crystal, symmetry, case, observed, theory, remark, result
Si3C, P-4m2, at 600 K, -, r2SCAN, "metallic, and in good metals electrons carry most of the heat; the lattice part leaves out scattering by electrons, so may be too high", "κph ∥ a 38 W/m·K; κL,b 38 W/m·K; lattice thermal conductivity along the c axis 34 W/m·K"
potassium manganese niobium chloride (K2MnNb6Cl18), R-3, at 300 K, -, r2SCAN+U, -, "κph ∥ a 0.58 W/m·K; κL,b 0.58 W/m·K; lattice thermal conductivity along the c axis 0.69 W/m·K"
Ba4OI6, P63mc, at 300 K, -, r2SCAN+rVV10, -, "κph ∥ a 0.57 W/m·K; κL,b 0.57 W/m·K; lattice thermal conductivity along the c axis 0.56 W/m·K"
silver indium telluride, P-4m2, at 300 K, "AgInTe2 (chalcopyrite, I-42d): thermal conductivity = 1.55 W/(m K)", r2SCAN+rVV10, -, phononic part of the thermal conductivity 1.7 W/m·K; κL (isotopically pure) 1.7 W/m·K; lattice thermal conductivity including grain-boundary scattering (100 nm grains) 1.2 W/m·K; lattice heat diffusivity 1.4 mm²/s; isochoric heat capacity Cv 1.21 MJ/(m³ K); heat-capacity-weighted anharmonic phonon linewidth as a percentage of frequency 4.3
neodymium oxychloride, P4/nmm, at 600 K, -, r2SCAN, -, phononic part of the thermal conductivity 2.9 W/m·K; κL (isotopically pure) 2.9 W/m·K; lattice thermal conductivity including grain-boundary scattering (100 nm grains) 2.5 W/m·K; lattice heat diffusivity 1.3 mm²/s; isochoric heat capacity Cv 2.15 MJ/(m³ K); heat-capacity-weighted anharmonic phonon linewidth as a percentage of frequency 4.7
magnesium manganese niobium oxide (Mg2MnNb2O8), C2/c, at 600 K, -, r2SCAN+U, -, "κph ∥ a 2.4 W/m·K; κL,b 2.5 W/m·K; lattice thermal conductivity along the c axis 3.4 W/m·K"
magnesium aluminum chromium sulfide (Mg2Al3CrS8), R-3m, at 300 K, -, r2SCAN, -, phononic part of the thermal conductivity 12 W/m·K; κL (isotopically pure) 12 W/m·K; lattice thermal conductivity including grain-boundary scattering (100 nm grains) 6.7 W/m·K; lattice heat diffusivity 6.5 mm²/s; isochoric heat capacity Cv 1.90 MJ/(m³ K); heat-capacity-weighted anharmonic phonon linewidth as a percentage of frequency 1.1
ilmenite-type sodium bismuthate, -, at 600 K, -, r2SCAN, -, "κph ∥ a 3.1 W/m·K; κL,b 3.1 W/m·K; lattice thermal conductivity along the c axis 1.2 W/m·K"
monoclinic cobalt diarsenide, -, at 300 K, "thermal conductivity = 11.7 W/(m K) (polycrystal, 300 K, total thermal conductivity)", r2SCAN, -, phononic part of the thermal conductivity 28 W/m·K; κL (isotopically pure) 28 W/m·K; lattice thermal conductivity including grain-boundary scattering (100 nm grains) 15 W/m·K; lattice heat diffusivity 11 mm²/s; isochoric heat capacity Cv 2.45 MJ/(m³ K); heat-capacity-weighted anharmonic phonon linewidth as a percentage of frequency 0.28
silver bismuth oxide (AgBiO2), P21/m, at 600 K, -, r2SCAN+rVV10, -, "κph ∥ a 2.6 W/m·K; κL,b 2.9 W/m·K; lattice thermal conductivity along the c axis 1.8 W/m·K"
MnGe2Se4, R-3m, at 300 K, -, r2SCAN+rVV10, "metallic, and in good metals electrons carry most of the heat; the lattice part leaves out scattering by electrons, so may be too high", "κph ∥ a 5.5 W/m·K; κL,b 5.5 W/m·K; lattice thermal conductivity along the c axis 0.81 W/m·K"
lanthanum gadolinium oxide (La7GdO12), I212121, at 600 K, -, r2SCAN, -, phononic part of the thermal conductivity 3.1 W/m·K; κL (isotopically pure) 3.1 W/m·K; lattice thermal conductivity including grain-boundary scattering (100 nm grains) 2.3 W/m·K; lattice heat diffusivity 1.4 mm²/s; isochoric heat capacity Cv 2.21 MJ/(m³ K); heat-capacity-weighted anharmonic phonon linewidth as a percentage of frequency 5.2
BiGeSbO6, P312, at 600 K, -, r2SCAN, -, "κph ∥ a 3.6 W/m·K; κL,b 3.6 W/m·K; lattice thermal conductivity along the c axis 2.6 W/m·K"
CuGePS, R3m, at 600 K, -, r2SCAN, -, "κph ∥ a 8.4 W/m·K; κL,b 8.4 W/m·K; lattice thermal conductivity along the c axis 7.3 W/m·K"
Mg2Co3CrS8, R-3m, at 600 K, -, r2SCAN, -, "κph ∥ a 9.1 W/m·K; κL,b 9.1 W/m·K; lattice thermal conductivity along the c axis 9.4 W/m·K"
RhSeF, C2/m, at 300 K, -, r2SCAN+rVV10, -, phononic part of the thermal conductivity 16 W/m·K; κL (isotopically pure) 16 W/m·K; lattice thermal conductivity including grain-boundary scattering (100 nm grains) 10 W/m·K; lattice heat diffusivity 7.3 mm²/s; isochoric heat capacity Cv 2.23 MJ/(m³ K); heat-capacity-weighted anharmonic phonon linewidth as a percentage of frequency 0.96